DFT results

formula; space group; measured; method; result
geikielite (TiMgO3); -; -; DFT (r2SCAN); "high-frequency dielectric constant ε_∞ 4.38; frequency of the lowest Γ-point optical mode 227 cm-1; highest optical phonon frequency for q → 0 including the nonanalytic term 815 cm-1; mean infrared-active phonon frequency 328 cm-1"
HgZn2S3 (mercury zinc sulfide); Fdd2; -; r2SCANh; "high-frequency dielectric constant ε_∞ 5.97; frequency of the lowest Γ-point optical mode 33 cm-1; highest optical phonon frequency for q → 0 including the nonanalytic term 341 cm-1"
beta-K2SO4-type Ba2SiO4; -; -; DFT (r2SCAN); "high-frequency dielectric constant ε_∞ 3.35; frequency of the lowest Γ-point optical mode 48 cm-1; highest optical phonon frequency for q → 0 including the nonanalytic term 979 cm-1"
CsV3O12Se2; P63; -; r2SCAN+U; "high-frequency dielectric constant ε_∞ 4.22; frequency of the lowest Γ-point optical mode 49 cm-1; highest optical phonon frequency for q → 0 including the nonanalytic term 973 cm-1"
Cd2SiO4; Pnma; -; hybrid DFT (HSE06); "high-frequency dielectric constant ε_∞ 3.28; frequency of the lowest Γ-point optical mode 37 cm-1; highest optical phonon frequency for q → 0 including the nonanalytic term 1004 cm-1"
HfZrO4 (hafnium zirconium oxide); P21/c; -; PBE0; "high-frequency dielectric constant ε_∞ 4.19; frequency of the lowest Γ-point optical mode 96 cm-1; highest optical phonon frequency for q → 0 including the nonanalytic term 796 cm-1"
ternary skutterudite Ge3Ir2Se3; R-3; -; DFT (r2SCAN); high-frequency dielectric constant ε_∞ 13.57
2H-AlCuO2; -; AlCuO2 (R-3m): electronic permittivity = 3.6 (single crystal, along c, refractive index from interference fringes); r2SCANh; "high-frequency dielectric constant ε_∞ 4.83; frequency of the lowest Γ-point optical mode 74 cm-1; highest optical phonon frequency for q → 0 including the nonanalytic term 897 cm-1"